Computed values

With HSE, we obtain for FeCo2S4 [C2/m] (remark: doubtful: the cell isn't fully relaxed) a highest spin magnetic moment among all atomic sites of 3.558 Bohr magnetons.

Calculations on MnNaCs2H6 [#164] (+1.5% biaxial strain in the (0001) plane) with AM05 yield a highest spin magnetic moment among all atomic sites of 1.594 Bohr magnetons, a strain energy E_s of 0.773 meV atom⁻¹ and an average of the two in-plane principal stresses (tension taken as positive) of 0.428 GPa.

Calculations on MnScCsCl6 [#149] (on the lattice of CsScMnBr6) with GGA-PBEsol yield a highest spin magnetic moment among all atomic sites of 4.444 Bohr magnetons.

With GGA-PBEsol, we obtain for VSi4C4Sn [#8] (on the lattice of PbSi4C4Sn) a highest spin magnetic moment among all atomic sites of 0.837 Bohr magnetons.

Calculations on Ni2MgO4 [#88] (spins ferromagnetic) with LDA+U yield a highest spin magnetic moment among all atomic sites of 1.024 Bohr magnetons.

Calculations on HoPo [#139] with GGA-PBEsol yield a highest spin magnetic moment among all atomic sites of 3.335 Bohr magnetons.

With GGA-PBEsol, we obtain for CrAsSe [#29] (spins 90° spiral) a highest spin magnetic moment among all atomic sites of 2.832 Bohr magnetons and a ΔE relative to the FM-initialised state of 61.99 meV per Cr atom.

With HISS, we obtain for GaCr [#227] a highest spin magnetic moment among all atomic sites of 4.094 Bohr magnetons.

With SCAN, we obtain for CoCdF5 [#71] (spins alternating (110) planes) a highest spin magnetic moment among all atomic sites of 3.206 Bohr magnetons.

With HSE, we obtain for Mn2SrTe3 [#164] (remark: not the ground state) a highest spin magnetic moment among all atomic sites of 4.552 Bohr magnetons.

Calculations on CrCuSrS3 [#63] (spins up-up-down) with r²SCAN yield a highest spin magnetic moment among all atomic sites of 2.815 Bohr magnetons and a ΔE relative to the FM-initialised state of 16.19 meV per Cr atom.

Calculations on KGdTe2 [R-3m] (+1.5% uniaxial strain along [1-100]) with r²SCAN yield a highest spin magnetic moment among all atomic sites of 6.783 Bohr magnetons.

With vdW-DF2, we obtain for CrSiO3 [#51] (spins 120° spiral) a highest spin magnetic moment among all atomic sites of 3.515 Bohr magnetons and a ΔE relative to the FM-initialised state of -94.27 meV per Cr atom.

Calculations on MnAcTeO6 [#149] with HSE (remark: doubtful: the run may have ended in a false, metastable or unconverged electronic or spin state) yield a highest spin magnetic moment among all atomic sites of 3.898 Bohr magnetons.

Calculations on Rb2MgMnF6 [Fm-3m] (spins alternating (001) planes) with r2SCAN-L yield a highest spin magnetic moment among all atomic sites of 4.607 Bohr magnetons.

In experiments on MnNiCa3O6 (R-3c), the ordered moment is 2.2 μB (for Mn, neutron powder diffraction). Calculations on MnNiCa3O6 [#167] with LAK (remark: not the ground state) yield a highest spin magnetic moment among all atomic sites of 2.768 Bohr magnetons.

Calculations on Ta2CuO6 [#113] with WC yield a highest spin magnetic moment among all atomic sites of 0.607 Bohr magnetons.

With r²SCAN, we obtain for CrMnO3 [Pna21] a highest spin magnetic moment among all atomic sites of 3.920 Bohr magnetons.

Calculations on La2SmO4Cl [#123] with PBEsol+U yield a highest spin magnetic moment among all atomic sites of 4.922 Bohr magnetons.

Calculations on CoPbS2 [#129] (spins ferromagnetic) with HSEsol (remark: doubtful) yield a highest spin magnetic moment among all atomic sites of 1.392 Bohr magnetons.

With LDA, we obtain for VLiPO5 [#12] a highest spin magnetic moment among all atomic sites of 0.939 Bohr magnetons.

With HSE, we obtain for V2NiMnO7 [#5] (-4.5% uniaxial strain along [001]) (remark: not the ground state; doubtful: it relaxed to a cell whose proportions differ from the given one's by over 8%) a highest spin magnetic moment among all atomic sites of 4.363 Bohr magnetons, a strain energy E_s of 7.490 meV atom⁻¹ and a σ (uniaxial, tension positive) of -4.076 GPa.

With vdW-DF2, we obtain for FeCrSr4O6 [#12] (+1.6% uniaxial strain along [001], other dimensions held) a highest spin magnetic moment among all atomic sites of 3.131 Bohr magnetons.

Calculations on Rh4VHf3 [#139] (on the lattice of Nb3VRh4) with GGA-PBEsol (remark: doubtful) yield a highest spin magnetic moment among all atomic sites of 0.696 Bohr magnetons.